Computed values

formula & symmetry & system & functional & remark & volume [Å³/atom] & measured \\
\hline
zinc-blende AlP & F-43m & - & optPBE-vdW & - & 21.0 & - \\
rhombohedral ordered Cs$_{0.5}$K$_{0.5}$Br & R$\bar{3}$m & at 1 GPa & BLYP+D3 & - & 42.4 & - \\
tetragonal Fe$_{2}$CaSi$_{2}$ & I4/mmm & -1% uniaxial strain along [100] & PBEsol & - & 14.8 & - \\
rhombohedral ordered Sn$_{0.25}$Ge$_{0.625}$Si$_{0.125}$ & R3m & - & HSE06 & - & 25.4 & - \\
CdAg2SnTe4 & I-42m & - & r2SCAN+rVV10 & - & 33.3 & - \\
cubic RhLi$_{2}$Sb & F$\bar{4}$3m & - & HSE06 & - & 14.8 & - \\
tetragonal HgCuAgGeSe$_{4}$ & I$\bar{4}$ & +1% biaxial strain in the (100) plane & HISS & - & 24.8 & - \\
tetragonal InV$_{2}$ & I4/mmm & - & PBEsol & - & 15.5 & - \\
monoclinic VMg$_{2}$O$_{4}$ & C2/m & - & PBEsol & - & 11.3 & - \\
2H-carborundum & - & +1.6% biaxial strain in the (11-20) plane & PET-MAD-S 1.6 (machine-learned potential) & - & 10.7 & unstrained SiC (P63mc): volume = 10.34 Å³/atom (diffraction) \\
orthorhombic ordered Zr$_{2}$As$_{0.5}$P$_{0.5}$ & Imma & - & r2SCAN+SOC & - & 19.2 & - \\
monoclinic NbLaBa$_{2}$O$_{6}$ & C2/m & - & MACE-MPA-0 (machine-learned potential) & - & 16.7 & volume = 16.10 Å³/atom (diffraction) \\
BaTe3 & P-421m & - & LDA & - & 32.1 & - \\
tetragonal AlZn$_{2}$Cd$_{4}$ & I4/mmm & - & MACE-MPA-0 (machine-learned potential) & doubtful: it relaxed to a cell whose proportions differ from the given one's by over 8% & 21.4 & - \\
WO3 & P-421m & - & r2SCAN+rVV10 & - & 13.8 & WO3 (P21/c): volume = 13.22 Å³/atom (diffraction) \\
monoclinic SnPd$_{5}$ & C2/m & - & PET-OMat-S (machine-learned potential) & - & 16.0 & - \\
orthorhombic ZrHfY$_{2}$Sb$_{2}$ & Immm & - & GAM & - & 25.2 & - \\
orthorhombic SnPb & Pmna & - & HSE06 & - & 38.4 & - \\
tetragonal ZnRb$_{2}$GeSe$_{4}$ & I$\bar{4}$2m & - & LDA & - & 25.9 & - \\
rhombohedral LuNaTe$_{2}$ & R$\bar{3}$m & - & MS0 & - & 30.5 & - \\
orthorhombic PdSe$_{2}$F & C222$_{1}$ & +2% uniaxial strain along [100] & MACE-MPA-0 (machine-learned potential) & - & 20.2 & - \\
tetragonal Ir$_{2}$MnTa & P4/mmm & - & HSEsol & doubtful: it relaxed to a cell whose proportions differ from the given one's by over 8% & 14.7 & - \\
tetragonal AlRh$_{2}$Ti & P4/mmm & - & PET-MAD-S 1.6 (machine-learned potential) & doubtful: it relaxed to a cell whose proportions differ from the given one's by over 8% & 14.2 & - \\
tetragonal AgCuCa$_{10}$ & I4/mmm & - & HISS & - & 38.0 & - \\